Calculated properties

- trigonal Ce$_2$O$_2$S (P$\bar{3}$m1), +1% biaxial strain in the (0001) plane: DFT-PBEsol lattice constant a 3.946 Å, lattice constant c 6.633 Å, density 6.392 g/cm³, mean distance to the nearest neighbour 2.442 Å, shortest distance from S to its first shell of neighbours 2.936 Å, longest distance from S to its first shell of neighbours 2.936 Å [measured: unstrained Ce2O2S (Ce2O2S type, P-3m1): a = 4.01, c = 6.83 Å; unstrained Ce2O2S (P-3m1): density 5990 kg/m³]
- CoNiAl2 (Pmma), +2% biaxial strain in the (010) plane: DFT-r2SCAN lattice constant a 4.122 Å, lattice constant b 2.761 Å, lattice constant c 8.261 Å, density 6.061 g/cm³, mean distance to the nearest neighbour 2.467 Å, shortest distance from Co to its first shell of neighbours 2.458 Å
- trigonal AlW$_5$N$_6$ (P3m1): DFT-r2SCAN lattice constant a 2.936 Å, lattice constant c 18.48 Å, density 12.40 g/cm³, mean distance to the nearest neighbour 1.946 Å
- triclinic C$_4$H$_{12}$F$_4$O$_2$Se$_2$Sn$_2$ (P$\bar{1}$), at 1.5 GPa: r2SCAN+D3(BJ) lattice constant a 5.467 Å, lattice constant b 7.422 Å, lattice constant c 7.626 Å, density 3.335 g/cm³, mean distance to the nearest neighbour 1.408 Å, shortest distance from O to its first shell of neighbours 1.715 Å
- rhombohedral In$_7$Te$_{10}$ (R32): DFT-r2SCAN lattice constant a 15.26 Å, lattice constant c 19.21 Å, density 5.346 g/cm³, mean distance to the nearest neighbour 2.790 Å, shortest distance from Te to its first shell of neighbours 2.744 Å, longest distance from Te to its first shell of neighbours 2.872 Å [measured: a = 14.873, c = 18.91 Å (diffraction)]
- orthorhombic Ni$_6$PdIr$_2$Fe$_3$ (Pmm2), -2.4% biaxial strain in the (001) plane: DFT-PBEsol lattice constant a 3.501 Å, lattice constant b 3.529 Å, lattice constant c 11.11 Å, density 12.23 g/cm³, mean distance to the nearest neighbour 2.478 Å, shortest distance from Ni to its first shell of neighbours 2.451 Å
- monoclinic Mg$_2$BaSi$_2$O$_7$ (C2/c), +2% uniaxial strain along [100]: DFT-r2SCAN lattice constant a 7.389 Å, lattice constant b 12.69 Å, lattice constant c 13.65 Å, density 3.677 g/cm³, mean distance to the nearest neighbour 1.772 Å, shortest distance from Mg to its first shell of neighbours 1.955 Å [measured: Mg2BaSi2O7 (C2/c): a = 7.241, b = 12.71, c = 13.75 Å (295 K, powder XRD, on the paper's own axes)]
- triclinic PbSnCu$_8$Pt$_6$ (P$\bar{1}$), -1.5% biaxial strain in the (001) plane: DFT-r2SCAN lattice constant a 4.609 Å, lattice constant b 7.082 Å, lattice constant c 7.384 Å, density 14.70 g/cm³, mean distance to the nearest neighbour 2.606 Å, shortest distance from Pt to its first shell of neighbours 2.550 Å
- MgPb3Sn2Se6 (P3m1), -1% uniaxial strain along [11-20]: DFT-r2SCAN lattice constant a 4.240 Å, lattice constant c 21.06 Å, density 6.918 g/cm³, mean distance to the nearest neighbour 2.972 Å, shortest distance from Se to its first shell of neighbours 2.819 Å, longest distance from Se to its first shell of neighbours 3.097 Å
- tetragonal ZnPt$_6$Nb (P4/mmm): DFT-r2SCAN lattice constant a 3.954 Å, lattice constant c 7.796 Å, density 18.10 g/cm³, mean distance to the nearest neighbour 2.771 Å
- tetragonal VTi$_2$Si$_2$ (P4/mbm): DFT-r2SCAN lattice constant a 6.449 Å, lattice constant c 3.477 Å, density 4.658 g/cm³, mean distance to the nearest neighbour 2.454 Å
- trigonal LuYN$_2$ (P$\bar{3}$m1), at 4 GPa: DFT-r2SCAN lattice constant a 3.387 Å, lattice constant c 16.59 Å, density 8.823 g/cm³, mean distance to the nearest neighbour 2.392 Å, shortest distance from Lu to its first shell of neighbours 2.376 Å, longest distance from Lu to its first shell of neighbours 2.377 Å
- C18H10F3NO6S4 (P-1): rVV10 lattice constant a 7.880 Å, lattice constant b 8.011 Å, lattice constant c 16.46 Å, density 1.802 g/cm³, mean distance to the nearest neighbour 1.281 Å, shortest distance from O to its first shell of neighbours 1.222 Å [measured: a = 7.893, b = 8.096, c = 16.569 Å (single crystal, 300 K, single-crystal X-ray diffraction, on the paper's own axes)]
- monoclinic WAs$_2$ (C2/m), +1.2% biaxial strain in the (100) plane: DFT-r2SCAN lattice constant a 9.057 Å, lattice constant b 3.391 Å, lattice constant c 7.806 Å, density 10.67 g/cm³, mean distance to the nearest neighbour 2.547 Å, shortest distance from As to its first shell of neighbours 2.430 Å [measured: WAs2 (C2/m): a = 9.079, b = 3.318, c = 7.692 Å (on the paper's own axes)]
- triclinic SnHf$_3$Cd$_4$O$_{12}$ (P$\bar{1}$): DFT-r2SCAN lattice constant a 5.496 Å, lattice constant b 5.650 Å, lattice constant c 7.948 Å, density 8.718 g/cm³, mean distance to the nearest neighbour 2.111 Å, shortest distance from O to its first shell of neighbours 2.063 Å
- trigonal Sn$_7$Ge$_4$Si (P3m1): DFT-r2SCAN lattice constant a 4.372 Å, lattice constant c 21.51 Å, density 5.360 g/cm³, mean distance to the nearest neighbour 2.660 Å
- yavapaiite-type SrGeP$_2$O$_8$ (C2/m), +2.4% biaxial strain in the (001) plane: DFT-r2SCAN lattice constant a 8.040 Å, lattice constant b 5.211 Å, lattice constant c 7.251 Å, density 3.836 g/cm³, mean distance to the nearest neighbour 1.649 Å, shortest distance from P to its first shell of neighbours 1.503 Å
- rhombohedral Bi$_2$CuFeO$_6$ (R3): DFT-PBEsol (remark: not the ground state) lattice constant a 5.500 Å, lattice constant c 13.30 Å, density 9.054 g/cm³, mean distance to the nearest neighbour 1.994 Å
- rhombohedral AlGa$_4$In$_2$Sb$_7$ (R3m): DFT-r2SCAN lattice constant a 4.430 Å, lattice constant c 76.00 Å, density 5.353 g/cm³, mean distance to the nearest neighbour 2.681 Å
- hexagonal Ga$_3$Ru$_2$Ti$_3$ (P$\bar{6}$2m): DFT-r2SCAN lattice constant a 6.887 Å, lattice constant c 3.038 Å, density 7.383 g/cm³, mean distance to the nearest neighbour 2.627 Å
- rhombohedral double perovskite TaBiBa$_2$O$_6$: DFT-HSE06 lattice constant a 6.080 Å, lattice constant c 14.70 Å, density 8.051 g/cm³, mean distance to the nearest neighbour 2.172 Å
- monoclinic SnK$_2$SeTe (P2$_1$/m), +0.75% uniaxial strain along [010]: DFT-HSE06 lattice constant a 9.248 Å, lattice constant b 4.518 Å, lattice constant c 9.828 Å, density 3.345 g/cm³, mean distance to the nearest neighbour 2.948 Å, shortest distance from Se to its first shell of neighbours 2.580 Å
- trigonal VMo$_2$Se$_2$Te$_4$ (P3m1): r2SCAN+rVV10 lattice constant a 3.482 Å, lattice constant c 21.27 Å, density 6.775 g/cm³, mean distance to the nearest neighbour 2.655 Å, shortest distance from Mo to its first shell of neighbours 2.713 Å, longest distance from Mo to its first shell of neighbours 2.714 Å
- Sn3Si3C4Ge2 (Cm), -0.8% biaxial strain in the (001) plane: DFT-r2SCAN lattice constant a 6.139 Å, lattice constant b 10.62 Å, lattice constant c 6.322 Å, density 5.380 g/cm³, mean distance to the nearest neighbour 2.051 Å, shortest distance from C to its first shell of neighbours 1.825 Å
- orthorhombic In$_2$AlPdRh$_2$Zr$_3$ (Amm2), +2% biaxial strain in the (001) plane: DFT-r2SCAN lattice constant a 3.503 Å, lattice constant b 13.33 Å, lattice constant c 7.288 Å, density 8.220 g/cm³, mean distance to the nearest neighbour 2.678 Å, shortest distance from Al to its first shell of neighbours 2.510 Å
- tetragonal NiNa$_3$O$_2$ (P4$_2$/mnm), no spin: DFT-PBEsol lattice constant a 5.489 Å, lattice constant c 6.082 Å, density 2.893 g/cm³, mean distance to the nearest neighbour 2.051 Å
- monoclinic Hf$_3$Mn$_2$Si$_4$ (C2/m), +2.25% biaxial strain in the (001) plane: DFT-r2SCAN lattice constant a 9.858 Å, lattice constant b 4.071 Å, lattice constant c 7.453 Å, density 8.975 g/cm³, mean distance to the nearest neighbour 2.422 Å, shortest distance from Mn to its first shell of neighbours 2.256 Å
- Ge7Si (Cm), +1.5% uniaxial strain along [100]: DFT-r2SCAN lattice constant a 13.43 Å, lattice constant b 3.986 Å, lattice constant c 6.884 Å, density 4.918 g/cm³, mean distance to the nearest neighbour 2.435 Å, shortest distance from Si to its first shell of neighbours 2.414 Å
- BaSrAu3 (Amm2): DFT-r2SCAN lattice constant a 4.696 Å, lattice constant b 4.217 Å, lattice constant c 29.40 Å, density 9.308 g/cm³, mean distance to the nearest neighbour 3.016 Å, shortest distance from Au to its first shell of neighbours 2.715 Å
- YTi2S4I (P4/mmm), -2% biaxial strain in the (001) plane: DFT-r2SCAN lattice constant a 4.597 Å, lattice constant c 9.536 Å, density 3.624 g/cm³, mean distance to the nearest neighbour 2.442 Å, shortest distance from I to its first shell of neighbours 2.745 Å, longest distance from I to its first shell of neighbours 2.745 Å
- Ge2H12B2N2 (P21/c), at 3 GPa: r2SCAN+rVV10 lattice constant a 4.219 Å, lattice constant b 7.023 Å, lattice constant c 10.67 Å, density 2.372 g/cm³, mean distance to the nearest neighbour 1.252 Å, shortest distance from B to its first shell of neighbours 1.210 Å
- Pt3ZrTeSe7 (P3m1), +1.5% uniaxial strain along [11-20]: r2SCAN+D3(BJ) lattice constant a 3.780 Å, lattice constant c 21.91 Å, density 8.238 g/cm³, mean distance to the nearest neighbour 2.575 Å, shortest distance from Se to its first shell of neighbours 2.516 Å, longest distance from Se to its first shell of neighbours 2.702 Å